Computed values

Mo2RuAl5 (space group P4/mmm), Pd substituting for Ru, 1 in 4 | v2-sregTM | average DOS within approximately ±0.4 eV of the Fermi level: 0.597 states/eV per atom
hexagonal Au1 La1 Si1 (space group #187) | GGA-PBEsol | Debye temperature derived from elastic moduli: 256.2 K
tetragonal B4 Ca2 Co1 Ru3 (space group #115), N atom occupying a B lattice site (N_{B}) (next to 4 Ru), 1 out of 16 | SevenNet-l3i5 (machine-learned potential) | energy of substitution: 0.6 eV
tetragonal Ir1 Ta4 (space group #87) | GGA-PBEsol | E_form: -0.3 eV/atom
triclinic Ag3 In1 La3 (space group #2) | GGA-PBEsol (remark: doubtful: it relaxed to a cell whose proportions differ from the given one's by over 8%) | mean atomic volume: 27 Å^3/atom
orthorhombic yttrium selenide fluoride (space group #62), P atom occupying a Se lattice site (P_{Se}), 1 out of 8 | HSE | calculated widest band gap in the vicinity of the Fermi level: 1.957 eV | calculated gap between the highest occupied and lowest unoccupied levels: 0.603 eV | total magnetic moment per cell: 0.999 μ_B | largest local magnetic moment (spin contribution): 0.336 μ_B
Ir5InGa4 (space group P4/mmm), (110) surface, 8.5 Å film | vdW-DF2 | workfunction: 4.9 eV
monoclinic Cs4 H12 Ni2 Pd1 Pt1 (space group #12) | HSE | calculated energy band gap: 0.0 eV
monoclinic As1 P1 Rh1(100) slab (space group #4), film 16.2 angstroms in thickness | TASK | electron affinity (EA): 4.9 eV
Au4In (space group I4/m) | r²SCAN | E_form: -0.1 eV/atom
rhombohedral Au1 Cu1 (space group #166), Cd atom occupying an Au lattice site (Cd_{Au}), 1 out of 16 | HSE | average DOS within approximately ±0.4 eV of the Fermi level: 0.255 states/eV per atom
trigonal Cd1 Ge1 O6 Te1(11-20) slab (space group #149), film 7.6 angstroms in thickness | GGA-PBEsol | calculated energy band gap: 0.8 eV
monoclinic F4 Na1 V1(001) slab (space group #14), film 11.0 angstroms in thickness | r²SCAN | ionization energy: 4.9 eV
monoclinic Mo1 Ti4(010) slab (space group #11), film 6.5 angstroms in thickness | r²SCAN | surface energy σ: 2.1 J/m²
cubic Cu1 S4 Se4 Zr4(001) slab (space group #216), film 5.2 angstroms in thickness | r²SCAN | average DOS within approximately ±0.2 eV of the Fermi level: 0.462 states/eV per atom
tetragonal Co3 Ta1 (space group #139), Ir atom occupying a Co lattice site (Ir_{Co}) (site 3 of 3), 1 out of 24 | r²SCAN | average DOS within approximately ±0.4 eV of the Fermi level: 1.028 states/eV per atom
rhombohedral Co3 Ge4 Ir1 Ta4 (space group #160) | r²SCAN | mean atomic volume: 17 Å^3/atom
Cu2O (space group Pn-3m) | HSE | lattice parameter a: 4.281 Å [observed: a = 4.27 Å (cubic, 300 K)]
chalcopyrite CuGaSe2 (space group I-42d), neutral Ga-on-Cu antisite, 32-atom cell, from the pure elements | GGA-PBEsol | energy of formation: 1.5 eV
monoclinic Br1 I3 Ta1 (space group #12) | HSE06+D3 | mean atomic volume: 36 Å^3/atom
rhombohedral Fe1 Ti2 V3 (space group #166), W atom occupying a Ti lattice site (W_{Ti}), 1 out of 8 | DFT-LDA | average DOS within approximately ±0.4 eV of the Fermi level: 0.888 states/eV per atom
cubic Ir1 Sc1 Y1 Zn1 (space group #216) | r2SCAN+SOC | average DOS within approximately ±0.2 eV of the Fermi level: 0.531 states/eV per atom | average band velocity magnitude at E_F: 5.288 10⁵ m/s
L12 TiPt3 (space group Pm-3m), (311) surface, 7.1 Å film | r2SCAN+SOC | workfunction: 4.9 eV [observed: TiPt3 (Pm-3m): work function 5.02 eV (single crystal, (111) face, ultraviolet photoelectron spectroscopy)]
trigonal As3 B1 In2 (space group #156), neutral missing As atom (v_{As}) (site 5 of 6), supercell size: 48 atoms, reference: pure elements | rev-vdW-DF2 (remark: doubtful: it includes the strain energy of another functional's geometry) | energy of formation: 1.1 eV